According to PET-OMat-S (machine-learned potential), Si-II has a lowest Γ-point phonon frequency excluding acoustic modes (imaginary reported as negative) of 122.2 cm⁻¹.
According to Stillinger-Weber (force field), a sheet of MoWS4 (ε_biax = +1.5% in plane) has a lowest Γ-point phonon frequency excluding acoustic modes (imaginary reported as negative) of 140.2 cm⁻¹.
At the PBE level, a sheet of Ti3Se5S (ε_biax = +1% in plane) shows an avg. NN distance r_NN of 2.507 Å, a height difference Δz between the highest and lowest atoms of 3.092 Å, a shortest Ti–X distance (X in the first shell) of 2.425 Å and a longest Ti–X distance (X = first-shell neighbor) of 2.588 Å.
According to MACE-MPA-0 (machine-learned potential), CsCl-type SiRu (Pm-3m) has an incompressibility of 308 GPa.
At the PBE level, monoclinic Ga3LuO6 (Cm) (remark: doubtful) shows a lowest Γ-point phonon frequency excluding acoustic modes (imaginary reported as negative) of 40.32 cm⁻¹.
At the PET-OMat-S (machine-learned potential) level, orthorhombic Hf2Ca2GeCl5 (Immm) shows a lowest Γ-point phonon frequency excluding acoustic modes (imaginary reported as negative) of -49.05 cm⁻¹.
At the EAM (force field) level, L12 AgCu3 (-1% (001) biaxial strain) (remark: without LO-TO splitting) shows a highest phonon wavenumber at q = 0 (without LO–TO splitting) of 238 cm⁻¹.
According to PBE, monoclinic Ta2ZrHf3N6 (C2) has a ΔE_f of -1.49 eV atom⁻¹.
Experiment gives unstrained FeSe2 (Pnnm) a band gap of 0.9 eV. At the HSE06 level, marcasite-type FeSe2 (Pnnm) (-1.2% [010] uniaxial strain) (remark: doubtful) shows a calculated band-gap energy of 1.59 eV.
In the lab, CsBr (Pm-3m) shows a band gap of 7.3 eV. According to vdW-DF-C09, CsCl-type CsBr (Pm-3m) has a calculated band-gap energy of 4.80 eV.
As measured, Mg2SiO4 (forsterite, Pnma) at ambient pressure has a band gap of 8.8 eV (298 K, approximate value). At the GW (G0W0 from PBE) level, tetragonal Mg2SiO4 (I4/mmm) (P = 5 GPa) shows a calculated band-gap energy of 6.05 eV.
At the HSE06+D3(BJ) level, tetragonal Sc2ZnSiO6 (I4/m) (P = 4 GPa) shows a calculated band-gap energy of 3.72 eV.
According to PBEsol, orthorhombic Hf2LuNaO6 (Pmm2) has a volume of 13.4 Å³/atom.
According to PBE, monoclinic Ni8PdPtFe2 (P2/m) (+1% (001) biaxial strain) has an a-axis lattice constant of 5.201 Å, a length of lattice vector b of 3.640 Å, a unit-cell parameter c of 8.052 Å, a calculated density of 10.14 g/cc, an avg. NN distance r_NN of 2.510 Å and a shortest Ni–X distance (X in the first shell) of 2.494 Å.
According to PBE+U, tetragonal Nb2EuK2O7 (I4/mmm) has a magnetic moment of 0.00 μ_B/atom.
According to PET-OMat-S (machine-learned potential), Fe7Ni (P4/mmm) (+4.5% shear strain between [110] and [001]) has a strain energy per atom of 7.329 meV atom⁻¹ and a σ_shear of 4.543 GPa.